Computed values

Mg2 Rh3 W1 in P4/mmm, neutral O interstitial defect, 24-atom cell, from the pure elements; r²SCAN+rVV10 (remark: doubtful: it includes the strain energy of another functional's geometry); E_form -2.4 eV
Ba2 I2 Mg1 S2 in I4/mmm; WC; mh* (harmonic average over directions) 0.840 m₀
Ca1 Ga4 Ni1 Pd2 in R-3m, Pt incorporated on the Pd sublattice, 1 in 8; MACE-MPA-0 (machine-learned potential); ΔE_sub -0.2 eV
monoclinic wolframite-type CuWO4 (010), 11.0 Å film; HSEsol (remark: not the ground state); calculated band gap 2.7 eV; vs measured: bulk CuWO4 (triclinic, wolframite-related, P-1): band gap 2.3 eV (300 K, optical absorption)